First-principles data

| formula | symmetry | system | functional | result | experiment |
|---|---|---|---|---|---|
| Co$_3$Ag | Pmmm | +3% biaxial strain in the (001) plane, other dimensions held | DFT (PBE) | D(E) averaged from about 0.2 eV below to about 0.2 eV above E$_F$ 1.091 states/eV per atom; ⟨v$_F$⟩ 2.822 10⁵ m/s; spin polarization near the Fermi level -71.05 %; maximum local spin moment 1.765 μB | - |
| W2Mo2Se7Te | Cm | +1.5% biaxial strain in the (100) plane | HSE06@PBE | calculated band-gap energy 1.17 eV | - |
| HfNbTi$_2$O$_8$ | C2/m | - | MACE-MPA-0 (machine-learned potential) | bulk modulus 185 GPa | - |
| HfZrO$_4$ | P$\bar{4}$m2 | on the lattice of HfGeO4 | DFT (PBE) | calculated band-gap energy 4.46 eV | - |
| RuCoNi | P3m1 | +3% biaxial strain in the (0001) plane, other dimensions held | WC | total magnetic moment per atom 0.62 μ_B/atom | - |
| TiAl$_2$ | Fm$\bar{3}$m | - | DFT (PBE) | D(E) averaged from about 0.2 eV below to about 0.2 eV above E$_F$ 0.676 states/eV per atom; ⟨v$_F$⟩ 4.240 10⁵ m/s | - |
| Zn$_2$TeSe | P$\bar{4}$m2 | +0.5% biaxial strain in the (100) plane | WC | calculated band-gap energy 0.67 eV | unstrained ZnSe0.5Te0.5 (alloy, F-43m): band gap 2.12 eV |
| SrDyMn$_2$O$_5$ | P4/nmm | - | PBE+U | length of lattice vector a 5.556 angstrom; lattice parameter c 7.684 angstrom | - |
| wurtzite CdSe | P6$_3$mc | -1.6% biaxial strain in the (11-20) plane | PET-OMAD-S (machine-learned potential) | strain energy per atom 2.970 meV atom⁻¹; average in-plane stress (σ$_{xx}$ + σ$_{yy}$)/2 (tensile > 0) -1.024 GPa | - |
| Al$_2$GaAs$_3$ | Imm2 | - | DFT (PBEsol) | m$_h$* (harmonic average over directions) 0.184 m0 | - |
| WMoS4 | P-6m2 | +2% biaxial strain in the (0001) plane | mBJ | calculated direct band gap 1.320 eV | unstrained Mo0.5W0.5S2 (alloy, 2H, P63/mmc): smallest direct gap 1.94 eV (80 K, reflectance spectroscopy) |
| LiAgIn$_2$Se$_4$ | I$\bar{4}$ | - | HSE06@PBE | calculated direct band gap 1.688 eV | - |
| BaSrHfNbO$_6$ | F$\bar{4}$3m | - | SevenNet-l3i5 (machine-learned potential) | volume per atom 14.3 Å3/atom | - |
| InLiO | P4/mmm | - | DFT (PBEsol) | wavenumber of the lowest-lying optical phonon at the Brillouin zone centre (negative if imaginary) 82.21 1/cm | - |
| HfSnSSe3 | P3m1 | - | r²SCAN+rVV10 | conduction-band effective mass 0.41 m0 | - |
| Nb$_3$CN$_2$ | P$\bar{3}$m1 | - | DFT (PBEsol) | volume per atom 10.7 Å3/atom | - |